DFT results

r2SCAN+D3(BJ) gives Cs_i (q = 0) in B3CsH3 in Fm-3m, no. 225 (pure-element reservoirs, 28-atom supercell) (remark: doubtful: it includes the strain energy of another functional's geometry) a ΔEf of 3.91 eV.

rVV10 gives a (10-11) slab of Hg2U in P6/mmm, no. 191 (9.8 Å thin film) a WF of 4.16 eV.

HSE06 hybrid DFT gives In_Ti in LiNbO3-type zinc metatitanate (1 of 14 replaced) a calculated energy gap between occupied and unoccupied states of 0.000 eV.

BLYP predicts that V_Br (q = 0) in a sheet of scandium oxybromide (ScOBr) (pure-element reservoirs, 24-atom supercell) (remark: doubtful: it includes the strain energy of another functional's geometry) has a ΔEf of 3.31 eV.

r2SCAN meta-GGA predicts that Ga_Al (next to 6 Al and 6 Rh) in Al5Rh2 in P63/mmc, no. 194 (1 of 20 replaced) has a substitution energy E_sub of 0.64 eV.

DFT (PBEsol) predicts that the (11-20) surface of Ti4C3Bi in R-3m (7.9 Å film) has a WF of 3.71 eV.

r2SCAN meta-GGA gives MgMn4O8 in C2, no. 5 a largest local magnetic moment (spin contribution) of 3.598 Bohr magnetons.

mTASK gives chalcopyrite copper aluminum disulfide a calculated maximum bandgap in the neighbourhood of the Fermi energy of 2.930 eV and a calculated energy gap between occupied and unoccupied states of 2.930 eV. In experiments on it, the band gap is 3.49 eV (300 K, optical).

HSE06 hybrid DFT predicts that Cl_F in manganese hexafluorotitanate (MnTiF6) in Fm-3m, no. 225 (1 of 24 replaced) has an average bond length at the dopant site (2 nearest neighbors) of 2.368 Å and a volumetric strain based on volume per atom of -1.281 %.

HSE06 hybrid DFT gives Bi_Sn in AgSbSn2 in R-3m, no. 166 (1 of 14 replaced) a density of states within about 0.4 eV of the Fermi energy of 0.381 states/eV per atom.

DFT (PBEsol) gives the (110) surface of Heusler NbNi2Ga in Fm-3m (6.3 Å film) a WF of 4.43 eV.

r2SCAN meta-GGA gives Pd_Cu in Cu2La3Zn7 in C2/m, no. 12 (1 of 6 replaced) a density of states within about 0.4 eV of the Fermi energy of 0.565 states/eV per atom.